Computed values

## Rh₂Ni [Immm]
r2SCAN results
formation enthalpy: 0.0 eV atom⁻¹

## K₂Na₂O₃ [P6̄m2]
HSE06 results
formation enthalpy: -1.0 eV atom⁻¹

## CoLi₄O₄ [Cmcm]
r²SCAN+U results
formation enthalpy: -1.7 eV atom⁻¹

## calcium metaborate-I, ISPIN = 1
r²SCAN+rVV10 results
formation enthalpy: -2.9 eV atom⁻¹
experiment: CaB2O4 (Pbcn): formation enthalpy = -2022.1 kJ/mol (298 K)

## CrFe₂O₃F₃ [P1̄]
r²SCAN+U results
formation enthalpy: -2.2 eV atom⁻¹

## Lu₅La₃O₁₂ [Pm]
r2SCAN results
formation enthalpy: -3.8 eV atom⁻¹

## AuYBa₂O₄ [P4/mmm]
r2SCAN results
formation enthalpy: -2.7 eV atom⁻¹

## Al₂EuCeO₆ [P4/mmm]
PBE results
formation enthalpy: -3.1 eV atom⁻¹

## SiPN₃ [Cc]
LDA results
formation enthalpy: -1.0 eV atom⁻¹

## bismuth selenobromide [Pnma]
r²SCAN+rVV10 results
formation enthalpy: -0.6 eV atom⁻¹

## strontium orthoplumbate [Pbam]
r2SCAN results
formation enthalpy: -2.3 eV atom⁻¹
experiment: formation enthalpy = -1565 kJ/mol (powder, 298.15 K, isoperibol solution calorimetry in 6M HCl)

## MoRbS₂ [C2/c]
r²SCAN+rVV10 results
formation enthalpy: -1.0 eV atom⁻¹